Calculated properties

According to GGA-PBEsol, defect chalcopyrite HgAl2Se4 (+3% biaxial strain in the (110) plane, other dimensions held) (remark: doubtful) has a static k value of 11.9.
At the PBE+D3(BJ) level, rhombohedral Mg2PI [No. 160] (remark: doubtful) shows a static k value of 9.5.
According to GGA-PBE, ZnSnO3 [R3c] (+3% biaxial strain in the (0001) plane) (remark: doubtful) has a static k value of 22.0.
According to PBE+D3(BJ), tetragonal Ge2CO2 [No. 119] has a static k value of 9.1.
According to GGA-PBE, hexagonal ZnS (+2.4% biaxial strain in the (0001) plane, other dimensions held) has a static k value of 10.0. Measurements on unstrained ZnS (F-43m) find a static permittivity of 8.9 (300 K, oscillator fit to infrared reflectivity).
At the DFT-LDA level, WZ AlAs (+1.5% uniaxial strain along [1-100], other dimensions held) shows a static k value of 11.6. As measured, unstrained AlAs (zincblende, F-43m) has a static permittivity of 10.1 (300 K).
According to GGA-PBE, trigonal Cu2AlGaO4 [No. 164] has a static k value of 10.1.
At the GGA-PBEsol level, cubic Mg4SnSiO8 [No. 216] shows a static k value of 9.8.
At the GGA-PBEsol level, antifluorite K2O (+1.6% uniaxial strain along [111], other dimensions held) shows a static k value of 9.0. Measurements on unstrained K2O (Fm-3m) find a static permittivity of 16 (at 450 MHz).
At the GGA-PBEsol level, trigonal MgIn2HfO6 [No. 164] (+2.25% uniaxial strain along [11-20]) shows a static k value of 20.2.
At the GGA-PBE level, tetragonal TiO2 [No. 136] (on the lattice of GeO2) shows a static k value of 103.0. Experimentally, unstrained TiO2 (rutile, P42/mnm) has a static permittivity of 100 (static).
According to DFT-LDA, beta-Li3N has a static k value of 12.3. Measurements on Li3N (P6/mmm) find a static permittivity of 6 (along c, infrared reflectivity).
According to DFT-LDA, trigonal Al2PAs [No. 156] (+1% biaxial strain in the (0001) plane) has a static k value of 11.1.
At the PBE+D3(BJ) level, WMo3S5Se3 [Pm] shows a static k value of 13.3.
At the DFT-LDA level, HfZr3O8 [C222] shows a static k value of 14.0.
At the GGA-PBEsol level, trigonal ScInN2 [No. 156] shows a static k value of 13.1.